CaAlB3O7 in Cmme, neutral Al-on-B antisite (site 2 of 2), 48-atom cell | DSH | computed largest energy gap near the Fermi level: 9.116 eV | computed ε(lowest unoccupied) − ε(highest occupied): 9.116 eV
La-Pt-Ni-Pd compound La2Pt8NiPd in P-6m2 | PET-OMat-S (machine-learned potential) | volume per atom: 18.5 Å³/atom
CuSiO3 in Pmma, No. 51, substitutional B on the Cu site, 1 of 8 replaced | HSE06+D3(BJ) (remark: not the ground state; doubtful) | computed largest energy gap near the Fermi level: 1.449 eV; vs experiment: undoped CuSiO3 (dehydrated dioptase, R-3): band gap = 3.52 eV (powder, 300 K, UV-VIS reflectance)
Ba3Al2Sn3 in P21/m, neutral Sn vacancy (3-fold site), 32-atom cell | PBE0 | computed ε(lowest unoccupied) − ε(highest occupied): 0.146 eV
Ga4Al2N3AsP2 in R3 | SevenNet-l3i5 (machine-learned potential) | volume per atom: 16.0 Å³/atom
Sr-Mg-In compound Sr4MgIn3 in R-3m | r2SCAN+SOC (remark: doubtful: it includes the strain energy of another functional's geometry) | formation energy: -0.44 eV per atom
BeGeN2 in Pna21, (010) surface, 11.8 Å film | r2SCAN+rVV10 | electron affinity: 3.34 eV
Sr2Y2O5 in C2/m | DFT-PBEsol | Debye temperature from elastic constants: 427.4 K
CaTi2O4 in Cmcm, Zr substituting for Ti, 1 in 12 | DFT (r2SCAN) | a-axis length: 3.088 Å | lattice constant b: 9.763 Å | lattice constant c: 10.08 Å | mean dopant–neighbour distance over the 6 closest atoms: 2.115 Å | atomic volume change ΔΩ/Ω_0: 1.651 %
Mg2HfZr3N6 in C2/m, (010) surface, 9.5 Å film | DFT (r2SCAN) | mean distance to the closest neighbouring atom: 2.149 Å | geometric slab thickness excluding atomic radii: 7.851 Å | minimum nearest-neighbour distance: 2.107 Å
Y3Pd12Ag in P4/mmm, neutral Y vacancy (site 1 of 2), 32-atom cell, from the pure elements | DFT-PBEsol | formation energy: 5.46 eV
PaCl4 in I41/amd, (001) surface, 7.5 Å film | HISS | ionisation energy: 7.28 eV